First-principles data

r2SCAN meta-GGA gives Nb6Mo5Al in Immm a formation energy of -0.17 eV per atom.
r2SCAN+rVV10 predicts that Sn3Cl2Br4 in P-3m1 has an onset of strong absorption (10 per μm) of 3.318 eV, a reflectance at 589 nm of 18.50 %, a refractive index at 589 nm of 2.509, an extinction coefficient at 589 nm of 0.000, a refractive index at 193 nm of 1.575 and an extinction coefficient at 193 nm of 1.827.
r2SCAN meta-GGA predicts that ordered Ba0.5Ca0.5Zn in R3m has a density of states within about 0.2 eV of the Fermi level of 0.855 states/eV per atom and a mean Fermi velocity of 3.320 10⁵ m/s.
PET-OMAD-S (machine-learned potential) predicts that AgAlHfSe4 in I-4 has a bulk modulus of 27 GPa.
DFT-LDA predicts that Sr6ZnGa in Cmmm has a formation energy of -0.15 eV per atom.
HSE06 hybrid DFT predicts that HgZn6Te7 in I-4m2 has a calculated band gap of 1.70 eV.
PBEsol+DMFT predicts that RuAgCo in P3m1 has a largest lasting moment of a d shell in the paramagnet of 1.536 μB, a largest instantaneous moment of a d shell of 1.832 μB and a mass enhancement of the quasiparticles of 3.250.
r2SCAN+D3(BJ) predicts that AsSe2 in R-3m has a density of states within about 0.2 eV of the Fermi level of 0.510 states/eV per atom.
vdW-DF predicts that Ba6AlBiSb in P-6 has a density of states within about 0.2 eV of the Fermi level of 0.939 states/eV per atom.
r2SCAN+D3(BJ) predicts that C18H8B2N4O4 in P-1 has a volume of 11.1 Å³ per atom. Experimentally, it has a volume of 11.64 Å³/atom (173 K, diffraction).
SCAN gives LaNiGa3 in I4mm a density of states within about 0.2 eV of the Fermi level of 0.467 states/eV per atom.
HSE12 gives Hf2Zr2S7Se in P3m1 an electron effective mass of 0.65 electron masses.
r2SCAN meta-GGA predicts that Cu3BiO4 in I-42m has a density of states within about 0.2 eV of the Fermi level of 0.507 states/eV per atom, a spin polarisation near the Fermi level of -55.47 % and a largest spin moment on one atom of 0.338 μB.
TM gives CsHg2AlTe4 in I222 a formation energy of -0.45 eV per atom.
MACE-MPA-0 (machine-learned potential) predicts that RhCu in I4_1/amd has an elastic constant C44 of 87.72 GPa, a Poisson's ratio (Hill average) of 0.335, a longitudinal speed of sound in a polycrystal of 4.977 km/s, a transverse speed of sound in a polycrystal of 2.479 km/s and an elastic Debye temperature of 351.0 K.
SevenNet-0 (machine-learned potential) predicts that RbIrSbO6 in P312 has a volume of 17.1 Å³ per atom.
r2SCAN meta-GGA predicts that NbMoTi2O8 in C222 (-3% biaxial strain parallel to (001)) has a magnetic moment of 0.25 μB per atom.
HSE06 hybrid DFT gives C19Cr2Fe3O19Sb2 in P-1 (-1% uniaxial strain along [010]) a calculated band gap of 2.79 eV.
r2SCAN+D3(BJ) predicts that CO2 in R-3m (under an applied pressure of 1 GPa) has a calculated smallest direct gap of 8.193 eV.
MACE-MPA-0 (machine-learned potential) gives Ba2YZrO6 in C2/m (under an applied pressure of 15 GPa) a volume of 14.7 Å³ per atom.
PET-MAD-S 1.6 (machine-learned potential) gives Ag2CuAsSe4 in Fmm2 an energy relative to the I-4 order of 34.62 meV/atom.
r2SCAN meta-GGA predicts that Sc5Ru4In in P4/mmm has a lattice constant a of 3.232 Å, a lattice constant c of 16.79 Å, a density of 7.043 g/cm³ and a mean distance to the nearest neighbour of 2.775 Å.
rVV10 predicts that C48H20Cl4 in P-1 has a lattice constant a of 3.946 Å, a lattice constant b of 14.03 Å, a lattice constant c of 14.69 Å, a density of 1.653 g/cm³, a mean distance to the nearest neighbour of 1.249 Å and a shortest distance from H to its first shell of neighbours of 1.082 Å. As measured, it has a = 4.074, b = 14.151, c = 14.771 Å (single crystal, 200 K, single-crystal X-ray diffraction, on the paper's own axes).
rVV10 gives MgCd2Cl6 in C2/m (at the lattice parameters of MgZn2Cl6) an electron effective mass of 0.37 electron masses.